Computed values

Crystal & Space group & expt. & Method & Result \\
\hline
Li$_{5}$Lu$_{5}$Mg$_{2}$O$_{12}$ & Pmma & - & r²SCANh & computed band gap 5.53 eV \\
Ca2YTaO6 & R-3 & - & HSE06 & net moment 0.00 μB per atom \\
CaZnSbF & P4/nmm & - & r2SCAN & net moment 0.00 μB per atom \\
PmYO$_{3}$ & Cm & - & r2SCAN & energy of formation -3.76 eV per atom \\
Sc$_{2}$Mn & I4/mcm & - & PBE & largest atomic moment 2.31 μB; magnetisation 0.29 T; size of the spin polarisation at Fermi level 18 %; lead of parallel spins over the best other order 22 meV per magnetic atom \\
Pb2HfTiO6 & R3m & - & DD-r²SCANH with spin-orbit coupling & excess of the least direct gap over the band gap by DD-r2SCANH 0.00 eV \\
Sr$_{3}$Cu$_{2}$Sc$_{2}$O$_{5}$S$_{2}$ & I4/mmm & - & r²SCAN+rVV10 & density 4.89 g/cm³; cohesive energy 5.77 eV/atom \\
KLi$_{2}$BSe$_{3}$ & P2$_{1}$/m & - & PBE & volume 28.7 Å³ per atom \\
PdTiF$_{6}$ & R$\bar{3}$ & - & HSE06 & computed least direct gap 4.11 eV \\
CsRbGeF$_{6}$ & P3m1 & - & PBEsol, quasi-harmonic to first order & mean linear thermal expansion at 300 K by PBEsol 42.8 10⁻⁶/K; mean Grüneisen parameter at 300 K by PBEsol 0.71; thermal pressure coefficient at 300 K by PBEsol 1.45 MPa/K \\
Na$_{2}$Fe$_{2}$OS$_{2}$ & I4/mmm & - & r²SCAN+rVV10 & net moment 0.00 μB per atom \\
Re2Se3S & P-1 & - & DD-r²SCANH with spin-orbit coupling & excess of the least direct gap over the band gap by DD-r2SCANH 0.03 eV \\
AgScS$_{2}$ & R3m & - & r2SCAN & density 4.32 g/cm³; energy above competing phases -7 meV/atom; cohesive energy 4.63 eV/atom \\
Ba$_{2}$CaMoO$_{6}$ & Fm$\bar{3}$m & volume = 14.71 Å³/atom (diffraction) & r²SCANh & volume 14.7 Å³ per atom \\
CsAgCl3 & I4/mmm & - & r2SCAN & density 4.14 g/cm³; energy above competing phases -36 meV/atom; cohesive energy 2.83 eV/atom; states at Fermi level 0.17 per eV per atom \\
sulvanite-type Cu3TaS4 & P-43m & - & the Bethe-Salpeter equation (on r²SCAN's bands) & binding energy of the lowest singlet exciton by the Bethe-Salpeter equation 0.504 eV; height of the first bright exciton above the lowest singlet 184 meV; total oscillator strength of the first bright exciton 0.34 per nm³; best-polarised oscillator strength of the first bright exciton 0.3 per nm³; height of the lowest singlet exciton above the lowest triplet 195.5 meV \\
Li2ThF6 & P321 & - & PBE0 & computed least direct gap 10.21 eV; density 5.84 g/cm³; energy above competing phases 63 meV/atom \\
LuVO$_{3}$ perovskite & - & - & r²SCAN+rVV10 & volume 10.8 Å³ per atom \\
ZnBe2N2 & I-4m2 & - & r2SCAN & net moment 0.00 μB per atom \\
NaLiMnO$_{3}$ & C2/m & - & r2SCAN & net moment 0.00 μB per atom \\
TmRhTe & F$\bar{4}$3m & - & PBE & energy of formation -1.09 eV per atom \\
KTaN$_{2}$ & P6$_{3}$/mmc & KTaN2 (Pbca): band gap = 2.5 eV (powder, diffuse reflectance) & HSE06 & computed least direct gap 2.95 eV \\
Fe$_{7}$As & I4/mmm & - & r2SCAN & energy of formation -0.02 eV per atom \\
Ra4SrUO8 & C2/m & - & r2SCAN & volume 20.1 Å³ per atom \\